crystal, symmetry, expt., theory, volume [Å³ per atom]
Sr2P, I41/amd, -, MACE-MPA-0 (machine-learned potential), 41
skippenite (Bi2Se2Te), R-3m, volume 29.43 Å³/atom (diffraction), BLYP+D3(BJ), 30